Task: estimate the SG4 result for Y8P4TeSe3 [Imm2].
Answer: DOS near EF (about ±0.4 eV) 0.355 states/eV per atom

Task: estimate the DFT-PBEsol result for PtInPb [P4/nmm].
Answer: minimum optical phonon frequency ω_min at the Γ point (imaginary modes negative) 57.57 cm⁻¹

Q: What does SevenNet-l3i5 (machine-learned potential) give for VNi2Si3 [I-42d]?
A: The Hill-averaged shear modulus GH is 36.81 GPa, the E_Hill is 103.7 GPa, the ω_max(Γ) of the simulation cell is 427.8 cm⁻¹, the ΔE relative to the P-4m2 configuration is -6.235 meV/atom, the polycrystalline Poisson's ratio ν (Hill average) is 0.408 and the longitudinal sound velocity vl (polycrystalline) is 6.723 km s⁻¹.

Task: estimate the DFT-HSE06 result for Pb3Cd2S3Te2 [R3m] (+3% uniaxial strain along [1-100]).
Answer: V/N 27.6 Å^3/atom

Task: estimate the DFT-PBEsol result for Zr3Co2Cu [P4/mmm].
Answer: V/N 15.9 Å^3/atom

Task: estimate the rVV10 result for C6H15Cl3CuN2O [Pna2_1].
Answer: magnetic moment 0.04 Bohr magnetons per atom

Q: What does HSE06+D3 give for NO2 [P-1] (at 3 GPa) (remark: doubtful)?
A: The hole effective mass (harmonic mean over directions) is 1.381 mₑ.

Q: What does PBEsol+SOC give for ScIrCoGe [F-43m]?
A: The magnetic moment is 0.25 Bohr magnetons per atom.

Task: estimate the PET-OMat-S (machine-learned potential) result for Cs2CdSi [Cmcm].
Answer: compression modulus 11 GPa

Q: What does GLLB-SC give for Sn4H6Cl10Si4 [P-1]?
A: The calculated smallest valence-to-conduction band gap at the same k-point is 5.297 eV.

Task: estimate the DFT-r2SCAN result for Hf5Zr3Pt2Cu2 [Cm] (at 6 GPa).
Answer: V/N 18.5 Å^3/atom

In the lab, unstrained MnSi (phase not stated) shows a saturation moment per atom of 0.2 μB (helimagnet, moments aligned by field).
Task: estimate the PBEsol+SOC result for MnSi (manganese monosilicide) [P2_13] (on the lattice of WSi).
Answer: magnetic moment 1.02 Bohr magnetons per atom

Task: estimate the DFT-HSE06 result for Ga3AlPAs3 [Pmm2] (on the lattice of Ga3AlPSb3).
Answer: calculated VBM–CBM gap 0.46 eV

Task: estimate the MN15-L result for Co2NiPt2 [R3m].
Answer: magnetic moment 1.20 Bohr magnetons per atom

Q: What does PET-OMAD-S (machine-learned potential) give for HfW2Si2C5 [R3m] (remark: without LO-TO splitting)?
A: The top zone-centre optical mode is 839 cm⁻¹.

Q: What does DFT (LDA) give for InGaMgO4 [R3m]?
A: The CBM effective mass is 0.25 mₑ.

Q: What does DFT-r2SCAN give for Sr3TiGeO7 [I4mm]?
A: The CBM effective mass is 0.64 mₑ.

Task: estimate the DFT-HSE06 result for SnHf2S2Se4 [P3m1].
Answer: calculated VBM–CBM gap 1.08 eV

Q: What does DFT-PBEsol give for MoIr [R-3m] (remark: doubtful: two programs disagree under PBEsol)?
A: The index of refraction n for 589 nm light is 4.117, the extinction coefficient at 589 nm is 5.072 and the extinction coefficient at 193 nm is 2.905.

In the lab, BaCdO2 (Pnma) shows a volume of 16.86 Å³/atom (diffraction).
Task: estimate the r²SCAN+rVV10 result for BaCdO2 [P4/mmm].
Answer: V/N 17.2 Å^3/atom

Task: estimate the DFT-PBEsol result for Zr3CN2 [P-3m1].
Answer: enthalpy of formation -1.53 eV atom⁻¹

Q: What does DFT-r2SCAN give for NbW4CrN6 [P-6m2] (spins ferromagnetic)?
A: The magnetic moment is 0.28 Bohr magnetons per atom.

Q: What does DFT (LDA) give for L10 VIr?
A: The compression modulus is 316 GPa.

When unstrained MgSiO3 (Pbca) is measured, the highest zone-centre phonon is 1152 cm⁻¹ (60 K, polarised infrared reflectance).
Q: What does DFT-PBEsol give for magnesium metasilicate orthopyroxene (+1.5% shear strain between [010] and [001]) (remark: without LO-TO splitting)?
A: The top zone-centre optical mode is 1122 cm⁻¹.